Simulation summary

HSE06 gives Bi2O2Se (I4/mmm) (-0.8% uniaxial deformation along [100]) a c-axis length of 12.27 angstrom, a crystal density of 9.579 g cm⁻³, an avg. NN distance r_NN of 2.497 angstrom, a shortest Se–neighbor distance in the first coordination shell of 3.277 angstrom, a d_max from Se to its first coordination shell of 3.889 angstrom and an avg. transverse strain ε_T of 0.244 %. In the lab, unstrained Bi2O2Se (I4/mmm) shows a = 3.886, c = 12.207 Å (high-resolution X-ray diffraction).
rev-vdW-DF2 predicts that PdNa2Br6 (R-3) has a crystal density of 4.236 g cm⁻³, an avg. NN distance r_NN of 2.613 angstrom, an a-axis length of 7.086 angstrom, a c-axis length of 17.09 angstrom and a mean first-shell distance ⟨R⟩ for the Br site of 2.515 angstrom.
PBEsol+D3 gives Bi2Te3 (Fdd2) ((100)-plane biaxial strain: +1%) a calculated electronic band gap of 0.33 eV. When unstrained Bi2Te3 (R-3m) is measured, the band gap is 0.15 eV (300 K).
r2SCAN gives TiLa2CaP4 (P2/m) a crystal density of 4.350 g cm⁻³, an avg. NN distance r_NN of 2.749 angstrom, an a-axis length of 6.905 angstrom, a b of 4.054 angstrom, a c-axis length of 7.074 angstrom and a β angle of the conventional unit cell of 109.3 degrees.
PBEsol predicts that V7Ta (I4/mmm) has a lowest zone-centre optic mode frequency (negative when imaginary) of 120.1 cm⁻¹.
r2SCAN+rVV10 predicts that SiH4 (I-43m) (-1.6% biaxial strain in the (111) plane) has an atomic volume of 12.4 Å³ per atom.
HSE06+D3 predicts that Be2F3I (Cm) (+1.5% uniaxial strain along [010]) has an a-axis length of 11.59 angstrom, a b of 4.698 angstrom, a c-axis length of 4.765 angstrom, a crystal density of 2.751 g cm⁻³, an avg. NN distance r_NN of 1.707 angstrom and a shortest Be–neighbor distance in the first coordination shell of 1.553 angstrom.
r2SCAN predicts that Al6CuRu2 (C2/m) (under 5 GPa pressure) has a d_max from Ru to its first coordination shell of 3.158 angstrom and a relative volume variation of -2.930 %.
HSE06 gives ordered Hf1.5Zr1.5Ru2Ir (P4/mmm) an atomic volume of 17.2 Å³ per atom.
DD-RSH-CAM gives WSSe (P3m1) (P3m1-ordered, unlike-pair fraction 20%) a calculated electronic band gap of 1.36 eV. In the lab, WSSe (R3m) shows an optical gap of 1.77 eV (film, 1 layer, 295 K, micro-photoluminescence peak).
EAM (force field) gives AlPd3 (Pm-3m) an isotropic aggregate V_P of 4.713 km s⁻¹, an aggregate shear-wave velocity V_S of 2.137 km s⁻¹ and a Debye temperature derived from elastic moduli of 289.8 K.
LDA gives Pb3SSe2 (P-3m1) (-0.75% biaxial strain in the (0001) plane) (remark: without LO-TO splitting) a highest-frequency Γ mode without LO–TO splitting of 206 cm⁻¹.
r2SCAN gives Al3MgSr2 (Cm) a Debye temperature derived from elastic moduli of 341.6 K.
vdW-DF predicts that SrCd5Bi4 (P-3m1) (+1% uniaxial strain along [11-20], other dimensions held) has an electronic density of states near the Fermi level (within about 0.2 eV) of 0.273 states/eV per atom.
PET-OMat-S (machine-learned potential) predicts that Pt2PdAsTe (P21/m) has an atomic volume of 19.7 Å³ per atom.
r2SCAN predicts that ordered NiGe0.5Si0.5 (P21/m) ((001)-plane biaxial strain: -1%) has an electronic density of states near the Fermi level (within about 0.2 eV) of 0.277 states/eV per atom, an energy relative to the unstrained structure of 2.467 meV per atom and an average of the two in-plane principal stresses (tension taken as positive) of -2.989 GPa.